{"formula": "CrS", "sg": "C2/c", "xc": "vdW-DF3-opt2", "remark": "in its own antiferromagnetic order", "net spin moment [μ_B/atom]": 0.00}
{"formula": "orthorhombic strontium bismuth niobate", "case": "on the r2SCAN structure", "xc": "G₀W₀@r2SCAN, plus r2SCAN's shift by spin-orbit coupling", "calculated lowest direct bandgap [eV]": 4.01, "lab value": "band gap = 3.43 eV (orthorhombic)"}
{"formula": "InSb2Se4Br", "sg": "C2/m, #12", "xc": "rVV10", "volume [Å^3/atom]": 28.9, "lab value": "volume = 27.35 Å³/atom (293 K, diffraction)"}
{"formula": "phenacite-type germanium nitride", "xc": "r²SCAN", "calculated lowest direct bandgap [eV]": 2.67}
{"formula": "inverse spinel magnesium ferrite", "sg": "Imma, #74", "xc": "r2SCAN+rVV10", "net spin moment [μ_B/atom]": 0.00, "lab value": "MgFe2O4 (spinel, Fd-3m): saturation moment per atom = 0.157 μB (extrapolated to 0 K)"}
{"formula": "Na3Li(SO4)2·6H2O", "sg": "R3c", "xc": "optB88-vdW", "elastic stiffness constant C33 [GPa]": 59.8, "elastic stiffness constant C44 [GPa]": 15.1, "elastic stiffness constant C66 [GPa]": 17.8}
{"formula": "LuCo3", "sg": "R-3m, #166", "xc": "GGA-PBEsol", "lattice parameter a [angstrom]": 4.842, "c-axis length [angstrom]": 23.738, "lab value": "a = 4.955, c = 24.101 Å (PuNi3 type, X-ray diffraction)"}
{"formula": "cubic rubidium borohydride", "sg": "F-43m, #216", "xc": "optB88-vdW", "polycrystalline shear modulus G [GPa]": 8.67, "orientation-averaged Young's modulus [GPa]": 21.9, "ν (polycrystalline)": 0.265, "elastic stiffness constant C11 [GPa]": 39.0, "elastic stiffness constant C12 [GPa]": 3.8, "elastic stiffness constant C13 [GPa]": 3.8}